Calculated properties

- Sn$_{3}$TiS$_{6}$Se$_{2}$ (C2): PET-OMat-S (machine-learned potential) E$_{form}$ -0.5 eV/atom
- NaCaIrH6 (P4/nmm): PBEsol E$_{form}$ -0.6 eV/atom
- Mg$_{2}$CaS$_{3}$ (C2/m): PBEsol longitudinal wave speed c$_{L}$ in a polycrystal 7.037 km/s, polycrystalline shear wave velocity 4.157 km/s, Debye temperature from elastic constants 513.6 K
- InCs$_{2}$F$_{5}$ (P4/mmm): r2SCAN (remark: doubtful) direction-averaged hole mass m$_{h}$ (harmonic mean) 5.627 m0
- Al$_{3}$Y$_{2}$Si$_{2}$ (C2/m), (100)-plane biaxial strain: -2.4%: r2SCAN cell volume per atom 18 A^3/atom; vs measured: unstrained Al3Y2Si2 (C2/m): volume 19.11 Å³/atom (293 K, diffraction)
- Zn$_{3}$CdSSe$_{3}$ (Cm): Stillinger-Weber (force field) K$_{0}$ 69 GPa
- Co$_{4}$WV$_{3}$Ge$_{4}$ (Pm): r2SCAN cell volume per atom 13 A^3/atom
- Ni$_{7}$FeB$_{4}$ (Cmm2), [001]–[010] shear strain: +4.5%: HSE12 net magnetic moment μ 0.4 Bohr magnetons per atom
- WCu8 (I4/mmm), on the lattice of WNi8: PET-OMat-S (machine-learned potential) elastic stiffness constant C$_{44}$ 110.9 GPa, Poisson's ratio (Hill) 0.391, longitudinal wave speed c$_{L}$ in a polycrystal 5.391 km/s, polycrystalline shear wave velocity 2.281 km/s, Debye temperature from elastic constants 342.7 K
- Ni$_{4}$Ca$_{3}$Sr (P3m1): r2SCAN E$_{form}$ -0.1 eV/atom
- Cu3Al (Pm-3m), on the lattice of Ni3Al: PBEsol D(E) averaged from about 0.2 eV below to about 0.2 eV above E$_{F}$ 0.279 states/eV per atom, mean magnitude of the group velocity on the Fermi surface 10.85 10⁵ m/s, arithmetic mean of the Voigt and Reuss shear moduli 73.45 GPa, E$_{VRH}$ 199.3 GPa, elastic stiffness constant C$_{11}$ 269.0 GPa, elastic stiffness constant C$_{12}$ 213.1 GPa; vs measured: unstrained Cu3Al (bcc, Im-3m): Young's modulus 81.4 GPa (polycrystal, 873 K)
- OsV$_{2}$ (P-3m1): MACE-MPA-0 (machine-learned potential) E$_{form}$ -0.3 eV/atom
- C$_{12}$H$_{10}$Cl$_{2}$ZnN$_{2}$O$_{4}$ (P-1): rVV10 frequency of the lowest Γ-point optical mode (negative values denote imaginary frequencies) 27.45 1/cm
- LuY$_{2}$La$_{3}$O$_{9}$ (P3m1), (10-10)-plane biaxial strain: -2.25%: HSE12s calculated direct gap E$_{g}$,dir 5.116 eV
- SnCdCs$_{2}$TeSe$_{3}$ (Cm): r2SCAN calculated direct gap E$_{g}$,dir 2.043 eV
- Al$_{7}$Co$_{5}$ (Amm2), [100]–[010] shear strain: +1.5%: r2SCAN calculated bandgap 0.0 eV
- CoIrTi$_{6}$ (I4/mmm), [110]–[001] shear strain: +2.25%: PBEsol+DMFT long-time d-shell moment in the paramagnet (maximum over sites) 0.510 μB, maximum equal-time d-shell moment 1.672 μB, ratio of the quasiparticle effective mass to the band mass 1.358
- MoCo4Ni3 (I4/mmm), at 6 GPa: vdW-DF2 D(E) averaged from about 0.2 eV below to about 0.2 eV above E$_{F}$ 1.058 states/eV per atom, spin polarization ratio near the Fermi energy -34.13 %, maximum site-projected spin moment 0.811 μB
- Mn$_{3}$CrRe$_{2}$ (R-3m): PET-OMat-S (machine-learned potential) E$_{form}$ -0.1 eV/atom
- Cu$_{3}$AsS$_{4}$ (Fmm2): PET-OMat-S (machine-learned potential) cell volume per atom 19 A^3/atom; vs measured: Cu3AsS4 (Pmn21): volume 18.27 Å³/atom (diffraction)
- CoNbTa$_{2}$Zr$_{2}$ (C2/m): r2SCAN density 10.35 g/cm³, average nearest-neighbor distance ⟨d$_{NN}$⟩ 2.774 Å, cell parameter a 8.931 Å, b 5.579 Å, length of lattice vector c 5.272 Å, β (conventional cell) 121.7 deg
- MoHf$_{11}$ (Immm): HSE12s cell volume per atom 22 A^3/atom
- W$_{4}$VSi$_{3}$ (I4/mcm): PET-OMAD-S (machine-learned potential) E$_{form}$ -0.3 eV/atom
- HfZrTi2Pd2 (P4mm): BEEF-vdW (remark: doubtful: it includes the strain energy of another functional's geometry) energy measured from that of the I4/mmm ordering with an unlike-pair fraction of 100% -3.063 meV per atom